DFT results

Calculations on Ir2CuZn (P4mm, tetragonal) with r2SCAN meta-GGA yield a calculated electronic band gap of 0.00 eV.

Calculations on Br substituting for S in AgCuCdSiS4 (I-4) (1 in 16) with N12 yield a calculated largest gap near E_F of 0.972 eV and a calculated HOMO-LUMO gap of 0.000 eV.

Calculations on the (010) surface of InAl3P3As (Cm) (6.0 Å film) with r2SCAN meta-GGA yield an electron affinity χ of 4.86 eV.

Calculations on the ScCuSe2(11-20) surface (P3m1, trigonal) (t_film = 11.7 Å) with HISS yield an ionization potential (IP) of 5.83 eV.

Calculations on a neutral interstitial argon atom in GdMnGe2O7 (Cmme, orthorhombic) (supercell of 44 atoms) with r2SCAN meta-GGA yield a cell spin magnetic moment of 44 μ_B and a largest on-site spin moment of 6.755 μ_B.

Calculations on La substituting for Ti (15-fold site) in Ti5Ge3 (P63/mcm) (1 in 20) with r2SCAN+SOC yield a DOS near E_F (about ±0.4 eV) of 0.722 states/eV per atom.

Calculations on BaSr5Sn2Te8 (Amm2, orthorhombic) with PET-OMAD-S (machine-learned potential) yield a compression modulus of 33 GPa.

When bulk Ag2GeS3 (Cmc21) is measured, the band gap is 2.04 eV (powder, UV-vis diffuse reflectance). With DFT (PBEsol), we obtain for the (010) surface of Ag2GeS3 (Imm2) (11.6 Å film) a calculated electronic band gap of 0.00 eV.

Calculations on zinc substituting for sulfur (3-fold site) in Sb2AsS2 (C2/m, monoclinic) (x_Zn = 25%) with HSE06+D3 yield an average of the 3 shortest interatomic distances from the doping site of 2.595 angstrom and a relative change in mean atomic volume of 4.124 %.

Calculations on Ti9Al3C2N (P-3m1, trigonal) with PET-OMat-S (machine-learned potential) yield a cell volume per atom of 14.4 Å^3/atom.

With WC, we obtain for the ZrCu3(0001) surface (P6_3/mmc, hexagonal) (t_film = 8.4 Å) (remark: doubtful: it includes the strain energy of another functional's geometry) a γ_surf of 2.12 J/m².

Calculations on Li10Ga2SeS7 (Cm, monoclinic) (two solute atoms near each other) with HSE06 hybrid DFT yield a unit cell dimension a of 12.56 angstrom, a b of 15.75 angstrom, a unit-cell parameter c of 9.295 angstrom and a d_min(Se–Se) of 3.761 angstrom.